Calculated properties

Within HSE06@PBE, the (110) surface of MgZnO2 [P4/mmm] (10.5 Å film) is found to have a computed band gap of 3.19 eV. Measurements on Mg0.5Zn0.5O (alloy) find a band gap of 4.5 eV (film).
marcasite FeTe2 [Pnnm] was studied in MACE-MPA-0 (machine-learned potential), where its volume equals 20.6 Å³ per atom. Experiment gives it a volume of 21.44 Å³/atom (diffraction).
Within r2SCAN+D3(BJ), Bi2Te2Se [R-3m] (remark: doubtful: it includes the strain energy of another functional's geometry) is found to have an energy of formation of -0.33 eV per atom. When Bi2Te2Se (R-3m) is measured, the formation enthalpy is -101.6 kJ/mol (powder, 298 K, EMF of concentration cells).
N substituting for O (site 2 of 8) in CdZnO2 [No. 156] (N doping level: 4.17%) was studied in HSE, where its computed widest gap near the Fermi level equals 0.422 eV, its computed gap between filled and empty levels equals 0.422 eV, its net spin moment of the cell equals 1 μB and its largest spin moment on one atom equals 0.492 μB.
Within GGA-PBE, Hf6CN3 [No. 6] is found to have a density of states within about 0.4 eV of the Fermi level of 0.435 states/eV per atom.
Within revTPSS, MnTiP2 [No. 164] is found to have a density of states within about 0.4 eV of the Fermi level of 0.662 states/eV per atom, a spin polarisation near the Fermi level of -14.87 % and a largest spin moment on one atom of 2.542 μB.
Within rev-vdW-DF2, a sheet of CoNiI4 [C2/m] (1 layer) is found to have a mean distance to the nearest neighbour of 2.656 Å, a height between the outermost atoms of 2.975 Å, a lattice constant a of 3.883 Å and a lattice constant b of 6.678 Å.
the HfCoNiSi2(100) surface [No. 119] (slab thickness = 5.5 Å) was studied in GGA-PBE, where its work function equals 4.34 eV.
Within r²SCAN, the (010) surface of Al5P2As2Sb [Imm2] (4.0 Å film) is found to have an electron affinity of 3.49 eV.
Within GGA-PBEsol, the cerium monosilicide(010) surface [No. 62] (slab thickness = 5.8 Å) is found to have a work function of 3.25 eV.
Within GGA-PBEsol, Pb substituting for Al in LaYAl2O6 [No. 155] (sublattice concentration 1/8) is found to have a net spin moment of the cell of 0.999 μB and a largest spin moment on one atom of 0.266 μB.
the wurtzite cadmium telluride(11-20) surface (slab thickness = 13.8 Å) was studied in GGA-PBEsol, where its ionization potential equals 5.32 eV. Experiment gives CdTe (F-43m) an ionisation energy of 5.8 eV.
Within GGA-PBEsol, a 2D sheet of HfZrTaS6 (remark: doubtful) is found to have a density of states within about 0.4 eV of the Fermi level of 0.324 states/eV per atom.
Within GGA-PBE, WMoC [No. 30] is found to have a density of states within about 0.4 eV of the Fermi level of 0.534 states/eV per atom.
A 2D sheet of rhombohedral bismuth telluride [No. 166] (thickness 1 layer) was studied in r2SCAN+D4, where its cleavage energy equals 0.25 J/m².
Within GGA-PBEsol, F substituting for O (next to 3 Ru) in WRu3O8 [No. 148] (F doping level: 12.5%) is found to have a lattice constant a of 6.912 Å, a lattice constant c of 8.504 Å, a mean distance from the doped site to its 3 nearest neighbours of 2.099 Å and a change in volume per atom of 2.022 %.